In2S3 [C2/m] by PET-OMAD-S (machine-learned potential) => compression modulus 43 GPa [experimental value: In2S3 (I41/amd): bulk modulus = 57 GPa (powder, 300 K, synchrotron X-ray diffraction in a diamond anvil cell)]
K2TlInO4 [P2/m] by DFT (r2SCAN) => cell length a 5.861 Å, lattice parameter b 3.375 Å, cell parameter along the c axis 6.408 Å, mass density 6.345 g/cm3, mean nearest-neighbor separation 2.359 Å, β (conventional cell) 107.7 degrees
TaNbInC [No. 164] by DFT-PBEsol => minimum optical phonon frequency ω_min at the Γ point (imaginary modes negative) 61.65 cm-1, phonon contribution to the basal-plane electrical resistivity at 300 K 17.09 μΩ·cm, c-axis electron-phonon resistivity at 300 K 35.85 μΩ·cm, electron-phonon coupling parameter 0.337, electron mean free path (EMFP) at 300 K 7.460 nm
Zn3STe2 [No. 36] by PET-OMAD-S (machine-learned potential) => VRH shear modulus G 26.03 GPa, polycrystalline Young's modulus (Hill) 67.57 GPa, Hill-averaged Poisson ratio 0.298, polycrystalline longitudinal sound velocity 4.088 km s⁻¹, transverse acoustic velocity v_T in polycrystalline form 2.192 km s⁻¹, θ_D from the mean sound velocity 250.3 K
TaIrCoNi [No. 119] by optB86b-vdW => density of states within about 0.2 eV of the Fermi energy 1.167 states/eV per atom, average band velocity magnitude at E_F 2.557 10⁵ m/s, spin polarization near the Fermi level -36.47 %, maximum atom-resolved spin moment 0.611 μ_B
c-BN, under uniaxial strain of -1% in the [111] direction by DFT-PBEsol (remark: without LO-TO splitting) => maximum zone-center phonon frequency (no LO-TO splitting) 1077 cm-1 [experimental value: unstrained BN (zinc blende, F-43m): highest zone-centre phonon = 1055 cm⁻¹ (UV Raman)]
HfZrRu2Sb2 [P-4m2] by vdW-DF2 => density of states within about 0.4 eV of the Fermi energy 1.131 states/eV per atom, highest Γ-point phonon frequency of the simulation cell 176.3 cm-1, ΔE_mix vs. F-43m HfRuSb and F-43m ZrRuSb -0.746 meV atom⁻¹
BaCaAu4Si4 [Cmmm] by SCAN (remark: doubtful: it includes the strain energy of another functional's geometry) => enthalpy of formation -0.6 eV/atom
Li2BaSrP2 [No. 164] by N12 => enthalpy of formation -0.8 eV/atom
SnS [No. 62], under uniaxial strain of +2.4% in the [001] direction by optB86b-vdW => computed smallest direct gap 0.885 eV [experimental value: unstrained SnS (orthorhombic, Pnma): smallest direct gap = 1.3 eV (bulk)]
Al5As4Sb [No. 82] by GFN1-xTB (tight binding) => C44 36.08 GPa, Hill-averaged Poisson ratio 0.331, Vickers hardness H_V from an empirical formula 3.925 GPa, polycrystalline longitudinal sound velocity 4.985 km s⁻¹, transverse acoustic velocity v_T in polycrystalline form 2.507 km s⁻¹, θ_D from the mean sound velocity 297.2 K
BaCdIn3 [I-4m2], -2% uniaxial strain along [100] by DFT-PBEsol => minimum optical phonon frequency ω_min at the Γ point (imaginary modes negative) 31.07 cm-1
HfGeP [No. 129] by revTPSS (remark: doubtful: it includes the strain energy of another functional's geometry) => enthalpy of formation -0.8 eV/atom
Hg2PCl2 [No. 12] by hybrid DFT (HSE06) => computed energy gap 2.5 eV
LiTiIrSi [No. 216] by mBEEF => computed energy gap 1.2 eV
Cu2InGaSe2S2 [Fmm2] by DFT (r2SCAN) => minimum optical phonon frequency ω_min at the Γ point (imaginary modes negative) 62.13 cm-1
Hf4RhZn [No. 123] by WC => computed energy gap 0.0 eV
LuHI [R-3m] by rVV10 => enthalpy of formation -1.1 eV/atom
CaLaIrCu [P3m1] by PET-OMat-S (machine-learned potential) => C44 22.51 GPa, Hill-averaged Poisson ratio 0.333, polycrystalline longitudinal sound velocity 3.561 km s⁻¹, transverse acoustic velocity v_T in polycrystalline form 1.780 km s⁻¹, θ_D from the mean sound velocity 204.1 K
K2TlAsCl6 [No. 146], +0.8% equibiaxial strain in (11-20) by DFT-PBEsol => minimum optical phonon frequency ω_min at the Γ point (imaginary modes negative) 47.03 cm-1
NaSr2AsO [P4/mmm] by HSE12s => volume 23 Å3/atom
Li3SbS4 [No. 215], +0.5% equibiaxial strain in (001) by DFT (r2SCAN) => minimum optical phonon frequency ω_min at the Γ point (imaginary modes negative) 125.8 cm-1, mean high-frequency relative permittivity 4.159, mean long-wavelength refractive index 2.039
InAlPAs [No. 25], at the lattice parameters of InGaPAs by hybrid DFT (HSE06) => computed smallest direct gap 1.627 eV
CaMn2As2 [No. 164], +1% equibiaxial strain in (0001) by DFT-PBEsol (remark: not the ground state; without LO-TO splitting) => maximum zone-center phonon frequency (no LO-TO splitting) 285 cm-1